DFT results

| compound | symmetry | theory | result | experimental value |
|---|---|---|---|---|
| triclinic LiBa3Tb8Pd4O20 | P1 | DFT-r2SCAN | volume 13.9 Å³ per atom | - |
| Si–Si dimer doubly occupied by chlorine (one atom on each side) under an applied strain of +1% | - | r2SCAN ΔSCF with a full core hole | Si 2p shift of the left atom 0.76 eV; Si 2p shift of the right atom 0.76 eV | - |
| tetragonal LiSrAsS4 (100) surface | I-4 | HSE06, with the vacuum from r2SCAN+rVV10 | ionisation energy by HSE06 at the most stable face 6.34 eV; electron affinity by HSE06 4.26 eV | - |
| cubic La2ZnTiO6 | Fm-3m | DFT-HSE06 | calculated least direct gap 4.55 eV | La2ZnTiO6 (P21/c): band gap 3.9 eV (powder, diffuse reflectance) |
| F–Y pair (3-fold coordinated F) in 2-nm-thick HfO2 on top of 1.15-nm-thick SiO2 with a dipole potential step of +0.2 V | - | HSE06 trap levels in a multiphonon trap-assisted tunnelling and Tsu-Esaki device model | log10 of the gate leakage in A/cm² -2.69 | - |
| orthorhombic Re2AlSi3 | Amm2 | DFT-r2SCAN | volume 13.2 Å³ per atom | - |
| orthorhombic K2CuP | Cmcm | DFT-HSE06 | calculated least direct gap 1.99 eV | - |
| NdB3O6 | C2/c | DFT-r2SCAN | volume 10.2 Å³ per atom | volume 10.36 Å³/atom (diffraction) |